First-principles data

P2-sodium cobalt oxide [P63/mmc]
functional: HSE06
calculated E_g^dir: 4.18 eV

monoclinic Ti3Pb2O8 [C2/m]
functional: HSE06
calculated E_g^dir: 3.10 eV

orthorhombic SnSc2Te4 [Pnma]
functional: HSE06
calculated E_g^dir: 1.37 eV

orthorhombic Bi3NaO4Cl2 [Amm2]
functional: HSE06
calculated E_g^dir: 3.69 eV
observed: Bi3NaO4Cl2 (alloy, I4/mmm): band gap 3.04 eV (UV-vis diffuse reflectance)

monoclinic SnZnCu2Te2S2 [C2]
functional: HSE06
calculated E_g^dir: 0.84 eV
calculated E_g^SOC: 0.73 eV

GdI2Br [C2/m]
functional: HSE06
calculated E_g^dir: 4.05 eV

27R-SiC [R3m]
functional: HSE06
calculated E_g^dir: 4.20 eV
density ρ: 3.24 g/cm³
decomposition energy ΔE_d (compound minus competing phases): -276 meV/atom
observed: density 3.21 g/cm³ (27R); SiC (3C, F-43m): smallest direct gap 6.0 eV (298 K)

triclinic ScMnBi2O6 [P-1]
functional: HSE06
calculated E_g^dir: 2.95 eV